Simulation summary

Crystal  Symmetry  System  experiment  Method  Result
Cs2PtC2  P-3m1  (11-20)-oriented surface, 8.6 Å thick film  -  PBEsol  electron affinity 1.19 eV
ordered Ta0.5Nb0.5C  P-3m1  bismuth-on-niobium substitution, 1 out of 8  -  LAK  density of states within about 0.4 eV of the Fermi energy 0.314 states/eV per atom
NiWO4  P2/c  (001)-oriented surface, 7.4 Å thick film  -  PBEsol  electron affinity 6.04 eV
InGa2P2As  Imm2  (100)-oriented surface, 8.1 Å thick film  -  HSE06@PBE  ionization potential (IP) 5.52 eV
YSc2N3  P-3m1  neutral yttrium-on-scandium antisite defect (site 2 of 3), 36-atom supercell, referenced to the pure elements  -  PBE  ΔE_f 0.68 eV
Al2GaP2As  Imm2  (010)-oriented surface, 5.9 Å thick film  -  PET-OMat-S (machine-learned potential)  surface energy γ 0.94 J/m2
TiPtSe2Te2  Pm  sheet, 2 layers  -  r2SCAN+rVV10  calculated band-gap energy 0.00 eV
CoAgIr  Imm2  (100)-oriented surface, 6.7 Å thick film  -  PBEsol  magnetic moment per atom 0.88 μB per atom
beta-Y2Si2O7  C2/m  titanium-on-yttrium substitution, 1 out of 8  -  MACE-MPA-0 (machine-learned potential)  substitutional energy 2.55 eV
ordered W0.5Mo0.5  Cmmm  (100)-oriented surface, 11.1 Å thick film  -  PBE  WF 4.01 eV
hexagonal CrSi2  -  rhenium-on-chromium substitution, 1 out of 9  -  PBEsol  substitutional energy 0.79 eV
InGaSe3  R3m  free-standing 2D crystal, 1L  -  r2SCAN+rVV10  cleavage energy E_cl 0.31 J/m2
Mn2V2O7  C2/m  -  Mn2V2O7 (alpha, triclinic, P-1): ordered moment 5.19 μB (single crystal, for Mn, 4 K, single-crystal neutron diffraction refinement)  PBE0  highest spin magnetic moment among all atomic sites 3.974 μB
ordered In0.75Ga0.25As  Amm2  neutral arsenic-site vacancy (next to 1 Ga and 3 In), 32-atom host supercell  -  PBEsol  calculated highest occupied to lowest unoccupied eigenvalue gap 0.000 eV
La2PtAlSi2  Imm2  (100)-oriented surface, 8.5 Å thick film  -  MACE-MPA-0 (machine-learned potential)  surface energy γ 1.13 J/m2
InGaMgO4  R3m  (11-20)-oriented surface, 5.0 Å thick film  -  PBEsol  calculated band-gap energy 1.63 eV